BN (boron nitride) (Fmm2) by DFT (PBE) → computed band gap E$_{g}$ 3.43 eV; vs experimental value: BN (hexagonal, P63/mmc): band gap 6.4 eV (approximate)
TaHfBa$_{2}$O$_{6}$ (P4/mmm) by MACE-MPA-0 (machine-learned potential) → enthalpy of formation -3.25 eV atom⁻¹
In2GaAlO6 (R3), +1% biaxial strain in the (11-20) plane by DFT (PBEsol) → energy difference ΔE with respect to the unstrained lattice 1.882 meV/atom, average in-plane stress (σ$_{xx}$ + σ$_{yy}$)/2 (tensile > 0) 3.014 GPa
Zn$_{2}$Cd$_{4}$SeS$_{5}$ (P3m1) by DFT-LDA → average volume per atom 22.8 Å³/atom
Ru$_{3}$Co$_{5}$Si$_{2}$Ge$_{2}$ (Pmm2) by PET-OMat-S (machine-learned potential) → lowest q = 0 optical phonon frequency ν$_{opt}$ (minus sign if imaginary) -119.5 cm-1
geikielite (MgTiO3) (R-3), at 2.5 GPa by PET-MAD-S 1.6 (machine-learned potential) → average volume per atom 10.1 Å³/atom; vs experimental value: MgTiO3 (R-3) at ambient pressure: volume 10.26 Å³/atom (diffraction)
NbLiS$_{3}$ (R-3) by DFT (PBEsol) → m$_{h}$* (harmonic average over directions) 0.768 m_e
NbTaSb$_{2}$ (P1), Cm atomic arrangement by PET-OMAD-S (machine-learned potential) → ΔE relative to the Imm2 configuration 0.628 meV/atom